First-principles data

Ag3SbS2Te2 (C2) by MACE-MPA-0 (machine-learned potential) -> volume 29.1 Å³ per atom
AgInC4N4 (P-43m) by PET-OMAD-S (machine-learned potential) -> volume 25.3 Å³ per atom
LaHBrI (R3m), 1.5 GPa by r2SCAN+D3(BJ) -> volume 26.3 Å³ per atom
HfSe2IBr (C2) by rVV10 -> volume 30.5 Å³ per atom
Hg2I4BrCl (P1) by SCAN+rVV10 -> volume 37.1 Å³ per atom
Cu4AlTa (F-43m) by HSE -> volume 13.4 Å³ per atom
AgMgSc4 (P4/mmm) by MACE-MPA-0 (machine-learned potential) -> volume 23.1 Å³ per atom
CoPd7 (Fm-3m) by EAM (force field) -> volume 14.3 Å³ per atom
PtK2S2 (Immm), +1% (010) biaxial strain by PET-OMat-S (machine-learned potential) -> volume 25.3 Å³ per atom; vs experiment: unstrained PtK2S2 (Immm): volume 23.82 Å³/atom (diffraction)
Ga2BaTe4 (Cccm) by vdW-DF-cx -> volume 34.3 Å³ per atom
Nb2C (P-3m1), +1.6% (10-10) biaxial strain by GGA-PBEsol -> volume 14.0 Å³ per atom
SnAg2Cl6 (R-3) by GGA-PBEsol (remark: doubtful: two programs disagree under PBEsol) -> volume 26.2 Å³ per atom